DFT (PBE) predicts that the Li-Pb compound Li$_3$Pb in Fm$\bar{3}$m has a lattice parameter a of 6.692 Å, a crystal density of 5.054 g/cc and an average nearest-neighbor distance of 2.898 Å. In experiments on it, a = 6.687 Å (295 K, X-ray diffraction) and the density is 5.06 g/cm³ (β-Li3Bi type, X-ray density, X-ray diffraction). DFT (PBEsol) gives A7 elemental antimony (-0.5% axial strain in the [11$\bar{2}$0] direction) a lattice parameter a of 4.312 Å, a lattice parameter c of 11.04 Å, a crystal density of 6.851 g/cc, an average nearest-neighbor distance of 2.917 Å, a minimum first-shell distance around Sb of 2.917 Å and a largest Sb–ligand distance in the first coordination shell of 3.285 Å. Experimentally, unstrained Sb (A7, R-3m) has a = 4.301, c = 11.232 Å (78 K). Experimentally, unstrained Sb (grey, R-3m) has a density of 6.68 g/cm³ (293 K). rev-vdW-DF2 predicts that CrAlO$_2$Cl$_2$ in Pmm2 (-1.5% axial strain in the [010] direction) has a lattice parameter a of 3.171 Å, a b lattice parameter of 3.714 Å, a lattice parameter c of 7.774 Å, a crystal density of 3.299 g/cc, an average nearest-neighbor distance of 2.047 Å and a minimum first-shell distance around Cl of 2.314 Å. DFT (PBE) predicts that VCrSe$_2$ (vanadium chromium selenide) in C2/m (-1.2% axial strain in the [010] direction) has a lattice parameter a of 6.253 Å, a b lattice parameter of 3.820 Å, a lattice parameter c of 6.034 Å, a crystal density of 6.014 g/cc, an average nearest-neighbor distance of 2.577 Å and a minimum first-shell distance around Cr of 2.567 Å. DFT (PBE) gives YGaAlN3 in Cm (+1.5% uniaxial strain along [001]) a lattice parameter a of 5.834 Å, a b lattice parameter of 10.22 Å, a lattice parameter c of 5.308 Å, a crystal density of 4.777 g/cc, an average nearest-neighbor distance of 1.986 Å and a minimum first-shell distance around N of 1.906 Å. DFT (PBEsol) predicts that HgZn$_2$S$_2$Se in P3m1 has a lattice parameter a of 3.969 Å, a lattice parameter c of 9.804 Å, a crystal density of 5.892 g/cc and an average nearest-neighbor distance of 2.388 Å. DFT (PBE) gives silver plumbite in C2/c (-2% axial strain in the [100] direction) a lattice parameter a of 8.622 Å, a b lattice parameter of 9.181 Å, a lattice parameter c of 6.196 Å, a crystal density of 8.132 g/cc, an average nearest-neighbor distance of 2.137 Å and a minimum first-shell distance around Pb of 2.273 Å. As measured, Ag2PbO2 (C2/c) has b = 8.704 Å (crystal structure refinement, on the paper's own axes). DFT (PBE) gives MnP-type nickel monogermanide a lattice parameter a of 5.399 Å, a b lattice parameter of 3.481 Å, a lattice parameter c of 5.846 Å, a crystal density of 7.938 g/cc, an average nearest-neighbor distance of 2.355 Å and a minimum first-shell distance around Ni of 2.355 Å. In experiments on it, a = 5.381, b = 3.428, c = 5.811 Å (diffraction, on the paper's own axes). DFT (PBEsol) predicts that InAlPAs in Pmm2 has a lattice parameter a of 4.065 Å, a b lattice parameter of 4.091 Å, a lattice parameter c of 5.770 Å, a crystal density of 4.287 g/cc and an average nearest-neighbor distance of 2.450 Å. DFT (PBE) predicts that the Fe-Cd-Sn compound Fe$_3$CdSn in R3m (under biaxial strain of -0.75% in the (0001) plane) has a lattice parameter a of 5.257 Å, a lattice parameter c of 19.98 Å, a crystal density of 8.303 g/cc, an average nearest-neighbor distance of 2.574 Å, a minimum first-shell distance around Sn of 2.644 Å and a largest Sn–ligand distance in the first coordination shell of 3.037 Å. DFT (PBEsol) predicts that GaAlNAs in P3m1 has a lattice parameter a of 3.520 Å, a lattice parameter c of 5.985 Å, a crystal density of 4.799 g/cc and an average nearest-neighbor distance of 2.084 Å. DFT (PBEsol) predicts that LaBi2 in Cmce has a lattice parameter a of 6.552 Å, a b lattice parameter of 6.451 Å, a lattice parameter c of 18.05 Å, a crystal density of 9.694 g/cc, an average nearest-neighbor distance of 3.193 Å and a minimum first-shell distance around La of 3.268 Å. DFT (r2SCAN) gives stannite Cu$_2$HgSnSe$_4$ (+3% axial strain in the [001] direction) a lattice parameter a of 5.799 Å, a lattice parameter c of 11.83 Å, a crystal density of 6.363 g/cc, an average nearest-neighbor distance of 2.478 Å, a minimum first-shell distance around Hg of 2.690 Å and a largest Hg–ligand distance in the first coordination shell of 2.690 Å. As measured, unstrained Cu2HgSnSe4 (stannite, I-42m) has a = 5.818, c = 11.48 Å (300 K). As measured, unstrained Cu2HgSnSe4 (tetragonal, I-42m) has a density of 6.47 g/cm³ (experimental density). DFT (PBEsol) gives fluorite-type lutetium dihydride (under biaxial strain of -1% in the (111) plane) a lattice parameter a of 4.937 Å, a crystal density of 9.770 g/cc, an average nearest-neighbor distance of 2.135 Å, a minimum first-shell distance around Lu of 2.135 Å, a largest Lu–ligand distance in the first coordination shell of 2.146 Å and a strain perpendicular to the (111) plane of 0.438 %. In the lab, unstrained LuH2 (fluorite type, Fm-3m) shows a = 5.033 Å. In the lab, unstrained LuH2 (fluorite, Fm-3m) shows a density of 9.22 g/cm³. DFT (PBEsol) gives ordered WGe$_{0.5}$Si$_{1.5}$ in Amm2 (under biaxial strain of +1.6% in the (001) plane) a lattice parameter a of 4.640 Å, a b lattice parameter of 4.644 Å, a lattice parameter c of 7.864 Å, a crystal density of 10.28 g/cc, an average nearest-neighbor distance of 2.598 Å and a minimum first-shell distance around W of 2.614 Å. DFT (PBEsol) predicts that iron monoxide in Fm$\bar{3}$m (under biaxial strain of +0.8% in the (111) plane) has a lattice parameter a of 4.248 Å, a crystal density of 6.227 g/cc, an average nearest-neighbor distance of 2.124 Å, a minimum first-shell distance around Fe of 2.124 Å, a largest Fe–ligand distance in the first coordination shell of 2.124 Å and a strain perpendicular to the (111) plane of -1.130 %. In experiments on unstrained FeO (wüstite, Fm-3m), a = 4.307 Å (actual composition about Fe0.95O) and the density is 5.7 g/cm³. DFT (PBE) gives C49 titanium disilicide in Cmcm a lattice parameter a of 3.547 Å, a b lattice parameter of 13.56 Å, a lattice parameter c of 3.578 Å, a crystal density of 4.017 g/cc, an average nearest-neighbor distance of 2.503 Å and a minimum first-shell distance around Ti of 2.589 Å. As measured, TiSi2 (Cmcm) has a density of 3.85 g/cm³ (C49, X-ray). As measured, TiSi2 (Cmcm) has a = 3.55, b = 13.49, c = 3.55 Å (film, X-ray diffraction, on the paper's own axes). DFT (PBEsol) gives SnS in Pnma (+1% uniaxial strain along [001]) a lattice parameter a of 11.09 Å, a b lattice parameter of 3.972 Å, a lattice parameter c of 4.269 Å, a crystal density of 5.326 g/cc, an average nearest-neighbor distance of 2.633 Å and a minimum first-shell distance around Sn of 2.633 Å. Measurements on SnS (Pnma) find a = 11.4, b = 4.091, c = 4.21 Å (diffraction, on the paper's own axes). Measurements on unstrained SnS (orthorhombic, Pnma) find a density of 5.22 g/cm³ (298 K). DFT (r2SCAN) predicts that Li$_4$Nb$_3$Mn$_3$Te$_2$O$_{16}$ in Cm (+2.4% axial strain in the [010] direction) (remark: not the ground state) has a lattice parameter a of 10.88 Å, a b lattice parameter of 6.172 Å, a lattice parameter c of 10.39 Å, a crystal density of 4.675 g/cc, an average nearest-neighbor distance of 1.938 Å and a minimum first-shell distance around Mn of 2.077 Å. DFT (PBE) predicts that the Ca-Mn-Sn compound Ca$_5$Mn$_{17}$Sn$_8$ in Amm2 has a lattice parameter a of 4.311 Å, a b lattice parameter of 27.79 Å and a lattice parameter c of 9.774 Å. DFT (PBE) predicts that Li$_4$CS$_6$O in P31m has a lattice parameter a of 5.668 Å, a lattice parameter c of 6.809 Å, a crystal density of 2.175 g/cc and an average nearest-neighbor distance of 2.046 Å. DFT (PBE) gives ordered W$_{0.5}$Mo$_{0.5}$O$_2$ in Cmmm (-1.5% axial strain in the [010] direction) a lattice parameter a of 7.007 Å, a b lattice parameter of 6.938 Å, a lattice parameter c of 2.735 Å, a crystal density of 8.586 g/cc, an average nearest-neighbor distance of 1.966 Å and a minimum first-shell distance around W of 1.960 Å. rev-vdW-DF2 predicts that ScGe2SbTe5 in P3m1 has a lattice parameter a of 4.214 Å, a lattice parameter c of 17.06 Å, a crystal density of 6.011 g/cc, an average nearest-neighbor distance of 2.931 Å, a minimum first-shell distance around Sb of 2.974 Å and a largest Sb–ligand distance in the first coordination shell of 3.261 Å. PBE+D3(BJ) predicts that ZrPtS$_4$ (zirconium platinum sulfide) in P2/m has a lattice parameter a of 5.625 Å, a b lattice parameter of 3.611 Å, a lattice parameter c of 5.833 Å, a crystal density of 5.818 g/cc, an average nearest-neighbor distance of 2.451 Å and a cell angle beta (conventional cell) of 92.88 degrees.